According to r2SCAN meta-GGA, ZnCdTe2 (Pmc2_1) (+1.5% shear, axes [100] and [001]) has an ε_s of 10.

At the PET-OMat-S (machine-learned potential) level, strontium metatantalate (SrTa2O6) (P-31m) shows a volume of 15 Å3/atom. Measurements on SrTa2O6 (Pnma) find a volume of 13.12 Å³/atom (diffraction).